zinc-blende CdS (-0.75% biaxial strain parallel to (111)) was studied in LDA, where its atomic volume equals 23.8 Å³/atom. Measurements on unstrained CdS (F-43m) find a volume of 24.81 Å³/atom (diffraction). Within r²SCAN, ordered Sc0.5Ga0.5N (space group #166) is found to have a me* of 0.51 m_e. Within GGA-PBEsol, BaHgO2 (space group R-3m) is found to have an elastic stiffness coefficient c33 of 140.1 GPa, an elastic stiffness coefficient c44 of 5.27 GPa, a Poisson's ratio (Hill) of 0.395, a speed of sound (longitudinal, polycrystalline) of 3.235 km/s, a polycrystalline transverse sound velocity of 1.347 km/s and a θD^el of 158.4 K. Within GGA-PBEsol, SnKAs (space group #186) is found to have an a-axis lattice constant of 4.107 angstrom, a lattice constant c of 12.72 angstrom, a calculated density of 4.160 g/cm³ and a mean nearest-neighbour distance of 2.903 angstrom. Measurements on it find a = 4.103, c = 12.845 Å (diffraction). Within r²SCAN, cubic SrCl2 is found to have a calculated direct gap Eg,dir of 6.005 eV. In experiments on SrCl2 (Fm-3m), the band gap is 7.5 eV (Cl K and L2). Within GGA-PBEsol, Al2PSb (space group P-4m2) is found to have a θD^el of 365.7 K. Within GGA-PBEsol, rock-salt SrTe (space group #225) (1 GPa) (remark: without LO-TO splitting) is found to have a highest optical phonon frequency at Γ of 126 1/cm. Within GGA-PBEsol, NaCl-type LuS is found to have a θD^el of 294.0 K. Within GGA-PBE, Ga3Pt2 (space group #164) (in the Pt2Al3 lattice) is found to have an electronic density of states near the Fermi level (within about 0.2 eV) of 0.229 states/eV per atom. Mg2PI (space group R-3m) was studied in BLYP+D3(BJ), where its lowest optical-branch frequency at the BZ center (negative for an imaginary mode) equals 38.14 1/cm. Within GW (G0W0 from PBE), InP (uniaxial [111] strain of +2%) is found to have a calculated electronic band gap of 1.05 eV. Measurements on unstrained InP (cubic (-43m), F-43m) find a band gap of 1.35 eV. Within r²SCANh, InN (+3% biaxial strain in (0001), no Poisson relaxation) is found to have a calculated direct gap Eg,dir of 0.446 eV. Measurements on unstrained InN (P63mc) find a band gap of 0.7 eV (300 K, direct). Within GGA-PBEsol, ordered Mg2Sn0.5Ge0.5 (space group #123) is found to have an atomic volume of 23.4 Å³/atom. Within GGA-PBEsol, MgCa3S4 (space group #221) is found to have a calculated density of 2.657 g/cm³, a mean nearest-neighbour distance of 2.772 angstrom, an a-axis lattice constant of 5.545 angstrom, an average distance between Ca and its 6 nearest neighbours of 2.772 angstrom and an average distance between Mg and its 6 nearest neighbours of 2.772 angstrom. TlYS2 (space group #166) was studied in GGA-PBEsol (remark: without LO-TO splitting), where its highest optical phonon frequency at Γ equals 266 1/cm. Within GFN1-xTB (tight binding), 3C-SiC (space group #216) (uniaxial [001] strain of -1%) is found to have a me* of 0.43 m_e. When unstrained SiC (zincblende, F-43m) is measured, the electron mass is 0.31 m_e. AgRuTa2 (space group #139) was studied in PET-OMAD-S (machine-learned potential) (remark: without LO-TO splitting), where its highest optical phonon frequency at Γ equals 207 1/cm. B32 AlLi (uniaxial [111] strain of -3%) was studied in r²SCAN, where its bulk resistivity at room temperature equals 28.6 micro-ohm cm. In experiments on unstrained AlLi (Fd-3m), the resistivity is 21 μΩ cm (295 K). Within WC, MoAl5 (space group P6322) is found to have a ΔEf of -0.24 eV/atom. Within LDA, CdO (space group Fm-3m) is found to have a Poisson's ratio (Hill) of 0.358, a speed of sound (longitudinal, polycrystalline) of 5.219 km/s, a polycrystalline transverse sound velocity of 2.455 km/s and a θD^el of 354.0 K. When it is measured, the Debye temperature is 415 K (cubic). TiKS2 (space group #164) was studied in r²SCAN, where its ΔEf equals -1.56 eV/atom. Within LDA, zircon-type LuVO4 (space group I41/amd) is found to have an orientationally averaged effective hole mass (harmonic average) of 8.509 m_e. Within vdW-DF, AlTi2C MAX phase (space group #194) (+1% biaxial strain parallel to (0001)) is found to have an electronic density of states near the Fermi level (within about 0.2 eV) of 0.337 states/eV per atom. Within r²SCAN, half-Heusler PtHfGe (remark: without LO-TO splitting) is found to have a highest optical phonon frequency at Γ of 182 1/cm. VMoHfC2 (space group #160) was studied in GGA-PBEsol (remark: without LO-TO splitting), where its highest optical phonon frequency at Γ equals 674 1/cm. AgKF4 (space group #140) was studied in HSE06@PBE, where its calculated electronic band gap equals 3.88 eV. Within PET-OMAD-S (machine-learned potential), MgCd2Se3 (space group P3m1) is found to have a ΔEf of -0.78 eV/atom. Within PET-OMAD-S (machine-learned potential), Sn2CaSb2 (space group #164) is found to have a ΔEf of -0.28 eV/atom. cubic AlN (space group #216) was studied in GGA-PBE, where its atomic volume equals 10.7 Å³/atom. Experimentally, AlN (P63mc) has a volume of 10.43 Å³/atom (diffraction). Within SevenNet-0 (machine-learned potential), MoWCSi (space group #25) (remark: doubtful: it relaxed to a cell whose proportions differ from the given one's by over 8%) is found to have a bulk modulus K of 242 GPa. B2AsSb (space group #160) (uniaxial [0001] strain of +3%) was studied in r²SCAN, where its me* equals 0.31 m_e. Within GGA-PBEsol, ordered Zn0.75Hg0.25Se (space group #215) is found to have an atomic volume of 23.9 Å³/atom.